intermetallic Cu4Ag3Sn3 (No. 156)
functional: PBEsol
calculated band-gap energy: 0.00 eV

NaLi2Ba3SbBi2 (Ima2)
functional: MN15-L
calculated band-gap energy: 0.56 eV

Al6NP4As (No. 156)
functional: HSE06
calculated band-gap energy: 1.06 eV

potassium lithium indium fluoride (KLi2InF6) (No. 148)
functional: GW (G0W0@r2SCAN)
calculated band-gap energy: 9.88 eV

ordered Ge0.25Sn0.75O2 (No. 10)
functional: GW (G0W0@PBE)
calculated band-gap energy: 2.42 eV

SnWSSe3 (Pm)
functional: HSE06
calculated band-gap energy: 0.00 eV

cadmium tin oxide (CdSnO3) (No. 155), R3 atomic arrangement with 75% mixed pairs
functional: HSE06
calculated band-gap energy: 2.16 eV
lab value: CdSnO3 (perovskite): band gap 3.0 eV

ordered Ge0.75Sn0.25 (No. 225)
functional: HSE06
calculated band-gap energy: 0.00 eV

2H-NbS2 (No. 194), (0001) in-plane biaxial strain of +2.25%
functional: r2SCAN
calculated band-gap energy: 0.00 eV
lab value: unstrained NbS2 (P63/mmc): band gap 0 eV (a metal, no gap)

zirconium iridium antimonide (Zr6IrSb2) (No. 189), (0001) in-plane biaxial strain of -2.4%
functional: MS-PBEl
calculated band-gap energy: 0.00 eV

C4H12F4O2Se2Sn2 (No. 2), -2.4% uniaxial deformation along [100]
functional: ωB97X
calculated band-gap energy: 9.27 eV

mercury zinc telluride (HgZn2Te3) (No. 44)
functional: PBEsol
calculated band-gap energy: 0.43 eV

CaSbO3 (No. 148)
functional: HSE06
calculated band-gap energy: 2.54 eV

HfZrTaNbSn2 (No. 39)
functional: BLYP
calculated band-gap energy: 0.00 eV

Ca2SnO4 (Pbam), +1% biaxial strain in the (100) plane
functional: r2SCAN
calculated band-gap energy: 3.37 eV
lab value: unstrained Ca2SnO4 (Pbam): band gap 5.05 eV

intermetallic Hf3TaAu8 (No. 71)
functional: HSE06
calculated band-gap energy: 0.00 eV